Calculated properties

Compound & Symmetry & System & Method & Theoretical smallest direct gap [eV] & experiment \\
\hline
Mg3HgSe4 & P-43m & - & PBE0@PBE & 3.033 & - \\
AlInSb$_2$ & R3m & on the lattice of GaAlSb2 & DFT-PBEsol & 0.954 & - \\
InScYN$_3$ & P3m1 & - & GW (G0W0 from PBE) & 2.874 & - \\
wurtzite cadmium selenide & - & -3% biaxial strain in the (0001) plane, other dimensions held & HSE06@PBE & 1.528 & unstrained CdSe (hexagonal, P63mc): band gap 1.7 eV \\
rhombohedral Al4C3 & R-3m & +0.5% biaxial strain in the (0001) plane & DFT-PBEsol & 1.942 & - \\
GaBPSb & P3m1 & - & GW (G0W0 from PBEsol) & 1.516 & - \\
cubic boron arsenide & - & - & RPBE+D3 & 3.271 & smallest direct gap 4.12 eV (298 K, ellipsometry) \\
rock-salt BaSe & Fm-3m & - & GW (G0W0 from PBEsol) & 3.297 & smallest direct gap 3.66 eV (NaCl type, single crystal, 2 K, direct gap at X point) \\
antifluorite lithium selenide & - & - & GW (G0W0 from PBE) & 5.105 & - \\
wurtzite magnesium selenide & - & - & HSE06@PBE & 3.562 & MgSe (zincblende, F-43m): band gap 4.0 eV \\
Al$_2$GaAs$_3$ & P3m1 & - & DFT (LDA) & 1.081 & - \\
antifluorite potassium telluride & - & - & PBEsol+D3 & 2.390 & - \\
HgZnSe$_2$ & P3m1 & - & HSE06+D3(BJ) & 0.778 & - \\
Ga$_2$InP$_3$ & I$\bar{4}$m2 & - & HSE06@PBE & 2.020 & - \\
fluorite cadmium(II) fluoride & Fm$\bar{3}$m & on the lattice of CaF2 & LDA (VWN) & 3.221 & unstrained CdF2 (Fm-3m): smallest direct gap 8.7 eV \\
beta-tellurium trioxide & - & - & DFT-HSE06 & 2.842 & - \\
rutile-type silicon dioxide & - & - & GW (G0W0 from PBE) & 8.195 & optical gap 8.75 eV (single crystal, 290 K, optical absorption threshold) \\
Cs2AgBiCl6 double perovskite & Fm-3m & - & DFT-r2SCAN & 3.163 & - \\
beta-strontium cyanamide & R$\bar{3}$m & -1.6% biaxial strain in the (0001) plane & HSE06@PBE & 5.529 & - \\
rock-salt magnesia & - & +2.4% biaxial strain in the (001) plane, other dimensions held & r²SCAN+D3(BJ) & 5.375 & unstrained MgO (Fm-3m): band gap 7.6 eV \\
LiO$_3$Br & R3m & - & DFT-HSE06 & 5.343 & - \\
B1 lithium fluoride & - & +1.5% uniaxial strain along [001] & GW (G0W0 from PBE) & 13.42 & unstrained LiF (NaCl structure, Fm-3m): band gap 13.6 eV \\
Zn2SeTe & P-4m2 & - & DFT-HSE06 & 1.671 & ZnSe0.5Te0.5 (alloy, F-43m): band gap 2.12 eV \\
RbO3Cl & R3m & - & B3LYP & 7.307 & - \\